Computed values

We ran PET-OMat-S (machine-learned potential) on Sb2TiAlO6 in Pmm2, No. 25 (at 7.5 GPa) and found that its volume per atom is 11.7 Å³/atom. We ran r2SCAN on Al2AsSb in P-4m2, No. 115 and found that its electron effective mass is 0.18 m_e. We ran PBE on cubic perovskite KMgF3 in Pm-3m and found that its lowest optical-branch frequency at the BZ center (negative for an imaginary mode) is 139.3 cm^-1, its orientationally averaged electronic relative permittivity ε_r,∞ is 2.064, its isotropically averaged refractive index n(λ → ∞) is 1.437 and its extraordinary minus ordinary refractive index is 0.000. In experiments on it, the electronic permittivity is 2.04 (cubic perovskite) and the refractive index is 1.392 (at 589 nm). We ran LDA on Ni4SiGe3 in Pm, No. 6 (-1.6% biaxial strain in the (100) plane) and found that its DOS within ~0.2 eV of E_F is 0.268 states/eV per atom, its E_strain is 4.684 meV per atom and its mean in-plane normal stress in the tension-positive convention is -3.337 GPa. When B2NP in P-6m2, No. 187 is calculated with HSE06, the computed E_g is 0.76 eV. We ran PBE on Mg15V11InPb2 in Cm, No. 8 and found that its maximum site-projected spin moment is 2.170 Bohr magnetons. When Ni2Ge in Pnma (+0.5% biaxial strain in the (100) plane) is calculated with PBE, the d_max from Ni to its first coordination shell is 2.804 Å and the ε_zz (z normal to the (100) plane) is -0.651 %. We ran PBEsol on YInN2 in C2/m, No. 12 (R-3m order) and found that its volume per atom is 13.4 Å³/atom. When Mg2TiGeO6 in R3, No. 146 (on the lattice of Mg2SnGeO6) is calculated with RPBE (remark: doubtful), the hole effective mass (harmonic mean over directions) is 4.418 m_e. When SrTaP2Cl in Ima2, No. 46 (+1.2% biaxial strain in the (001) plane) is calculated with PBEsol, the volume per atom is 22.9 Å³/atom. We ran PBE on InCuO in C2/m, No. 12 and found that its a is 6.593 Å, its b-axis length is 6.446 Å, its unit-cell edge length c is 10.44 Å, its density is 5.926 g/cc, its mean nearest-neighbor separation is 1.996 Å and its interaxial angle β in the conventional cell is 100.8 deg. When In2Ga2PBi3 in Pmm2, No. 25 is calculated with PET-MAD-S 1.6 (machine-learned potential), the shear modulus (VRH average) is 22.18 GPa and the Hill Young's modulus E_H is 56.63 GPa. When SbAlP2 in R3m, No. 160 is calculated with PBE, the volume per atom is 26.8 Å³/atom. When vanadium nitride (VN) in Fm-3m, No. 225 is calculated with LAK, the volume per atom is 8.9 Å³/atom. Experiment gives it a volume of 8.77 Å³/atom (diffraction). When InVP2Br2 in P-6m2, No. 187 (+1% biaxial strain in the (0001) plane, other dimensions held) is calculated with PBE+D3(BJ), the mean nearest-neighbor separation is 2.604 Å, the shortest In nearest-neighbour distance is 2.925 Å and the d_max from In to its first coordination shell is 2.925 Å. We ran AM05 on HfZrO4 in R-3m (at 3 GPa) and found that its electron effective mass is 0.81 m_e. We ran PBE+D3 on AlGa3B4N4P4 in P-6m2, No. 187 and found that its computed direct gap E_g,dir is 0.460 eV. When Pb4S3Te in Cc, No. 9 (P1 order with 42% unlike pairs) is calculated with PET-OMAD-S (machine-learned potential), the E_f is -0.48 eV atom⁻¹. We ran TPSS on Ag5HgSbO6 in P-31c, No. 163 (remark: doubtful: it includes the strain energy of another functional's geometry) and found that its E_f is -0.49 eV atom⁻¹. We ran PET-MAD-S 1.6 (machine-learned potential) on Hf2Au in I4/mmm, No. 139 (+0.75% biaxial strain in the (001) plane) and found that its volume per atom is 20.3 Å³/atom. In the lab, unstrained Hf2Au (I4/mmm) shows a volume of 20.19 Å³/atom (diffraction). When an atomically thin sheet of tin monoxide (SnO) is calculated with PBEsol (remark: doubtful), the b-axis length is 3.769 Å. When Cs2TaNbS6 in Fm-3m, No. 225 is calculated with PBE, the a is 9.873 Å, the density is 5.052 g/cc and the mean nearest-neighbor separation is 2.670 Å. We ran r2SCAN on Na2ThN2 in P-3, No. 147 (at 6 GPa) and found that its volume per atom is 14.8 Å³/atom. When NaLiCl2 in P4/mmm, No. 123 (-1.5% biaxial strain in the (001) plane) is calculated with PET-MAD-S 1.6 (machine-learned potential), the volume per atom is 19.2 Å³/atom. When ZrWTe8 in P422 (+3.6% biaxial strain in the (001) plane) is calculated with SCAN (remark: doubtful), the DOS within ~0.2 eV of E_F is 0.334 states/eV per atom. When CuPt2Al in P3m1, No. 156 (at 10 GPa) is calculated with PBEsol, the DOS within ~0.2 eV of E_F is 0.454 states/eV per atom and the average Fermi velocity is 5.731 10⁵ m/s. We ran PW91 on FeCoPdNi in Pmmm, No. 47 and found that its DOS within ~0.2 eV of E_F is 0.715 states/eV per atom, its average Fermi velocity is 3.462 10⁵ m/s, its spin polarization ratio near the Fermi energy is -59.06 % and its maximum site-projected spin moment is 2.953 Bohr magnetons. When InB7N8 in Amm2, No. 38 (at 1 GPa) is calculated with rSCAN, the computed direct gap E_g,dir is 1.063 eV. When 1T-hafnium diselenide (+3% biaxial strain in the (0001) plane) is calculated with PBE+D3(BJ), the E_strain is 16.72 meV per atom and the mean in-plane normal stress in the tension-positive convention is 3.773 GPa. We ran SevenNet-l3i5 (machine-learned potential) on Sn2GeSi in R3m, No. 160 and found that its shear modulus (VRH average) is 18.31 GPa, its Hill Young's modulus E_H is 49.53 GPa, its elastic constant C11 is 73.28 GPa, its elastic constant C12 is 39.57 GPa, its elastic constant C13 is 46.56 GPa and its elastic constant C33 is 101.2 GPa. When Pb3GeSn2 in Cm, No. 8 is calculated with PBE, the DOS within ~0.2 eV of E_F is 0.224 states/eV per atom. We ran PBEsol on CoPtSi4 in R-3m, No. 166 (on the lattice of CoNiSi4) and found that its mean nearest-neighbor separation is 2.240 Å and its avg. NN distance at the Pt site (8 neighbors) is 2.382 Å.